LaV2Al20 (Fd-3m): theory against experiment

Volume: measured: 16.99 Å³/atom (293 K, diffraction); 16.99 Å³/atom (diffraction) | calculated: B3LYP 17.11 Å³/atom; PBE0 16.54 Å³/atom; PBE 16.9 Å³/atom; vdW-DF3-opt2 16.72 Å³/atom; vdW-DF-cx 16.7 Å³/atom; r2SCAN 16.53 Å³/atom; HSE06 16.62 Å³/atom; HSEsol 16.35 Å³/atom; revPBE 17.16 Å³/atom; BEEF-vdW 16.79 Å³/atom; optB88-vdW 16.96 Å³/atom; vdW-DF2 17.54 Å³/atom; PBEsol 16.52 Å³/atom; LDA 16.12 Å³/atom
Lattice constant a: measured: 14.622 Å (CeCr2Al20-type cubic, powder, 300 K, X-ray diffraction) | calculated: LDA 14.37 Å; r2SCANh 14.47 Å; AM05 14.47 Å; PBE0 14.49 Å; BEEF-vdW 14.56 Å; HSEsol 14.44 Å; r2SCAN+rVV10 14.47 Å; BLYP 14.8 Å; HSE06 14.51 Å; r2SCAN+D3 14.4 Å; r2SCAN 14.48 Å; PBE 14.6 Å; vdW-DF-cx 14.54 Å; PBEsol 14.49 Å
Debye temperature: measured: 510 K (calorimetric, approximate value, specific heat); 525 K (CeCr2Al20-type cubic, ceramic, calorimetric, heat capacity); 430 K (CeCr2Al20-type cubic, powder, calorimetric, heat capacity) | calculated: PBE 542 K; vdW-DF3-opt2 545 K; LDA 563 K; MS2 560 K; BLYP 486 K; revPBE 536 K; B3LYP 508 K; optB88-vdW 529 K; PBEsol 557 K; rVV10 549 K; AM05 570 K; HSE06 560 K; r2SCAN+D3 583 K; r2SCAN 575 K